First-principles data

* Sc<sub>5</sub>BiSb<sub>3</sub>Te (space group Cmcm): PBEsol calculated band gap 0.00 eV
* Cs<sub>2</sub>NaFeH<sub>6</sub>(11-20) surface (space group P-3m1), film 12.3 angstroms in thickness: HSEsol calculated band gap 2.24 eV
* Y<sub>2</sub>IrNi(010) surface (space group P2<sub>1</sub>/m), film 8.1 angstroms in thickness: TM calculated band gap 0.00 eV
* ZrIrCu(100) surface (space group Cmcm), film 8.4 angstroms in thickness: PBEsol calculated band gap 0.00 eV
* Ti<sub>2</sub>Te<sub>3</sub>(001) surface (space group C2/m), film 17.3 angstroms in thickness: r2SCAN+SOC (remark: doubtful: the gap is so narrow that the bands may be crossed or inverted) calculated band gap 0.09 eV
* cobalt sulfarsenide(010) surface (space group Pca2<sub>1</sub>), film 5.5 angstroms in thickness: HSEsol calculated band gap 1.22 eV; vs measured: bulk CoAsS (cobaltite, Pca21): band gap = 0.75 eV (298 K)
* Hf<sub>3</sub>Co<sub>4</sub>Si<sub>4</sub> (space group Immm): PBEsol calculated band gap 0.00 eV
* Au3Sn2Bi (space group P21/m), (010) surface, 8.4 Å film: r2SCAN+SOC calculated band gap 0.00 eV
* CuIn (space group I4/m), (100) surface, 4.7 Å film: HISS calculated band gap 0.00 eV
* Ta<sub>5</sub>Co(100) surface (space group C2/m), film 14.4 angstroms in thickness: HSE06 calculated band gap 0.00 eV
* Sr4Ir2CoPt (space group Pm): TM calculated band gap 0.00 eV
* In<sub>6</sub>P<sub>5</sub>As (space group C2): LDA calculated band gap 0.18 eV
* PbZrO3 (space group R3c): MN12-SX calculated band gap 4.35 eV
* Ga<sub>2</sub>AlAsTe<sub>3</sub> (space group Cm): PBEsol calculated band gap 0.16 eV
* Mg<sub>2</sub>Ni<sub>3</sub>In(11-20) surface (space group P6<sub>3</sub>/mmc), film 7.6 angstroms in thickness: HSE06 calculated band gap 0.00 eV
* ordered ZnS<sub>0.25</sub>Se<sub>0.75</sub>(010) surface (space group Cm), film 5.9 angstroms in thickness: PBEsol calculated band gap 2.01 eV
* NiAu4 (space group I4/m), (110) surface, 8.9 Å film: PBEsol calculated band gap 0.00 eV
* Sn<sub>2</sub>HfSiO<sub>6</sub> (space group R3): HSEsol calculated band gap 2.79 eV
* RbCoBiCl6 (space group P312): HSE06 calculated band gap 4.08 eV
* CuBiO<sub>3</sub>, slab cut parallel to the (100) plane, thickness: approx. 10 Å, indexing: ordered cell, substitution: P for outermost Bi: HSE06 (remark: doubtful) calculated band gap 0.27 eV
* lithium iodate(10-10) surface (space group P6<sub>3</sub>), film 9.4 angstroms in thickness: HSE06@PBE calculated band gap 5.27 eV; vs measured: bulk LiIO3 (P63): band gap = 4.37 eV (room-temperature experimental gap)
* Ti<sub>2</sub>PtSi<sub>2</sub>(100) surface (space group P4/mbm), film 12.4 angstroms in thickness: r2SCAN calculated band gap 0.00 eV
* Ga4LaYZn4 (space group Cmmm, orthorhombic): PBEsol calculated band gap 0.00 eV
* Tl<sub>2</sub>SeI<sub>4</sub>(101) surface (space group I4/mmm), film 17.6 angstroms in thickness: HISS calculated band gap 2.49 eV
* Fe<sub>4</sub>Pt<sub>3</sub>Ni(110) surface (space group P4/mmm), film 5.6 angstroms in thickness: HSEsol calculated band gap 0.00 eV
* Zr<sub>2</sub>CoNi(010) surface (space group P2<sub>1</sub>/m), film 6.0 angstroms in thickness: HSE06 calculated band gap 0.00 eV
* IrB (space group Cmcm), (100) surface, 8.1 Å film: HSE06 calculated band gap 0.00 eV
* Pd<sub>2</sub>AsSe(001) surface (space group P2<sub>1</sub>/c), film 5.7 angstroms in thickness: AM05 calculated band gap 0.00 eV
* ruthenium: PBEsol calculated band gap 0.00 eV; vs measured: band gap = 0 eV (a metal, no gap)
* ordered ScP<sub>0.25</sub>As<sub>0.25</sub>Sb<sub>0.5</sub> (space group Imma): HSE06 calculated band gap 0.00 eV
* Pt<sub>2</sub>Pd<sub>2</sub>Ni<sub>5</sub>(001) surface (space group C2/m), film 11.0 angstroms in thickness: AM05 calculated band gap 0.00 eV
* BaMgS<sub>2</sub>(100) surface (space group Pnma), film 14.3 angstroms in thickness: HISS+SOC calculated band gap 2.35 eV